tetragonal Co2Ti (I4_1/amd) by r²SCAN (remark: doubtful) => DOS within ~0.4 eV of E_F 0.774 states/eV per atom, spin polarization ratio near the Fermi energy -58.82 %, highest spin magnetic moment among all atomic sites 1.117 μB
monoclinic Al5PtCo2Rh2 (C2/m) by GGA-PBEsol => Rh-site bond length averaged over the 14 nearest neighbours 2.722 angstrom
trigonal Sn2CaTe3 (P-3m1) by LDA => computed energy gap 0.44 eV
triclinic MnCa2N3 (P-1) by PET-OMat-S (machine-learned potential) => G_H 49.34 GPa, aggregate Young's modulus Y (VRH) 126.8 GPa, Poisson's ratio (Voigt–Reuss–Hill average) 0.285, longitudinal wave speed c_L in a polycrystal 6.731 km s⁻¹, transverse acoustic velocity v_T in polycrystalline form 3.691 km s⁻¹, Debye temperature from elastic constants 514.1 K
orthorhombic LuSeCl (Pmmn) by rev-vdW-DF2 => G_H 15.84 GPa, aggregate Young's modulus Y (VRH) 40.03 GPa, Poisson's ratio (Voigt–Reuss–Hill average) 0.263
TiNiAl6 (C2) by r²SCAN => shortest bond length from Al to its first coordination sphere 2.627 angstrom, maximum distance from Al to its first-shell neighbors 2.864 angstrom
tetragonal Mn4Pt4Fe (I4/mmm) by GGA-PBEsol (remark: doubtful) => magnetization M 0.55 μB per atom
AlTi2C MAX phase (P6_3/mmc) by GGA-PBEsol => K_0 146 GPa [lab value: bulk modulus = 144 GPa (polycrystal, ultrasonic speeds of sound)]
rhombohedral SrBaSbCl (R3m) by DSH => computed energy gap 2.08 eV
YAlO3 (Pnma), +3% biaxial strain in the (100) plane by GGA-PBEsol => average electron effective mass 1.60 m0
UIn3 (Pm-3m) by GGA-PBEsol => K_0 79 GPa
orthorhombic InTe2 (Cmcm) by LDA (remark: doubtful: it includes the strain energy of another functional's geometry) => formation energy -0.15 eV atom⁻¹
tetragonal RuCuCe2Si2 (P-4m2), (001) in-plane biaxial strain of +1.5% by PBEsol+SOC => magnetization M 0.20 μB per atom
tetragonal Al3Cu2Pt (P4/mmm) by GGA-PBEsol => formation energy -0.45 eV atom⁻¹
cubic InPt7 (Fm-3m) by GGA-PBEsol => K_0 259 GPa
tetragonal Al3Rh4W (I4/mmm) by HSE => computed energy gap 0.00 eV